Sc$_2$B$_2$N (R$\bar{3}$m) by PBEsol → compression modulus 203 GPa
CaO (P63/mmc), (21-30) surface by r2SCAN → surface energy γ 0.89 J/m²; vs measured: CaO (Fm-3m): mean surface energy = 1.31 J/m² (heat of solution)
Zn$_2$SiS$_2$ (Pmn2$_1$) by G0W0 from r2SCAN (with r2SCAN's spin-orbit coupling added) → calculated smallest direct gap from G0W0 with spin-orbit coupling 2.01 eV, calculated G₀W₀+SOC gap difference E$_g$(direct) − E$_g$(fundamental) 0.00 eV
NaNbS$_2$ (P6$_3$/mmc) by r2SCAN+rVV10 → formation energy per atom -1.45 eV per atom
YZr5N6 (C2/m) by r2SCAN → mean atomic volume 12.4 Å^3/atom
IrSn (P6/mmm) by r2SCAN → calculated VBM–CBM gap 0.00 eV
ordered HgAs$_{1.5}$P$_{0.5}$ (P2$_1$), (101) facet by r2SCAN → surface energy γ 0.22 J/m²
manganese(II) fluoride (MnF$_2$) (Pnma) by r2SCAN+U → shear modulus μ 36 GPa, elastic modulus (E) 98 GPa; vs measured: MnF2 (rutile, P42/mnm): shear modulus = 30.84 GPa (298 K, Hill average from single-crystal elastic constants, resonance)
calcium metaniobate (CaNb$_2$O$_6$) (P$\bar{3}$) by r2SCAN+U → formation energy per atom -3.19 eV per atom; vs measured: CaNb2O6 (Pbcn): formation enthalpy = -2664 kJ/mol, or -3.068 eV/atom (powder, 298.15 K)
beryllium silicate (Be$_2$SiO$_4$) (I$\bar{4}$2m) by DD-r2SCANH → smallest vertical gap relative to the band gap E$_g$, both from DD-r2SCANH 0.35 eV
Pd$_4$H$_3$ (Cmmm) by r2SCAN → D$_{calc}$ 10.65 g cm⁻³, signed distance to the hull of all other phases (positive above) 41 meV per atom, cohesion energy 3.40 eV per atom, Fermi-level density of states 0.25 per eV per atom
BCCuF4O (R3m) by r2SCAN → formation energy per atom -2.05 eV per atom
HgSe3 (C2) by r2SCAN+rVV10 → D$_{calc}$ 6.88 g cm⁻³, signed distance to the hull of all other phases (positive above) 34 meV per atom, cohesion energy 2.31 eV per atom
BeP (Pbca) by r2SCANh → calculated lowest direct bandgap 2.26 eV, D$_{calc}$ 2.49 g cm⁻³, signed distance to the hull of all other phases (positive above) 110 meV per atom
Pa$_3$Ge$_2$ (P4/mbm) by r2SCAN → formation energy per atom -0.46 eV per atom
LuSc5Au6Sb8 (I-4) by r2SCAN+rVV10 → compression modulus 95 GPa
magnesium cobaltite (MgCo$_2$O$_4$) (Cmcm) by HSE06 → calculated VBM–CBM gap 2.89 eV
K$_4$Cu$_3$O$_2$(BO$_3$) (P2$_1$/m) by r2SCAN+U → mean atomic volume 18.1 Å^3/atom
Ca$_9$MnO$_8$(AsO$_4$)$_2$ (R$\bar{3}$m) by r2SCAN+U+rVV10 → formation energy per atom -2.84 eV per atom
GaAsSe (R-3m), (01-15) surface by r2SCAN+rVV10 → surface energy γ 0.77 J/m²
Na$_2$InGaGe$_4$ (Cc), temperature: 300 by r2SCAN → lattice thermal conductivity along [001] at 300 K obtained by solving the BTE with r2SCAN force constants 1.31 W/(m·K)
MgNb$_3$O$_8$ (P2), no spin by r2SCAN → D$_{calc}$ 5.24 g cm⁻³, cohesion energy 6.53 eV per atom, Fermi-level density of states 0.408 per eV per atom
Na$_2$TaNbO$_4$ (Pmma) by r2SCAN → D$_{calc}$ 7.35 g cm⁻³, signed distance to the hull of all other phases (positive above) 4 meV per atom, cohesion energy 5.94 eV per atom
MnGe(BO$_3$)$_2$ (R$\bar{3}$) by r2SCAN+U → compression modulus 168 GPa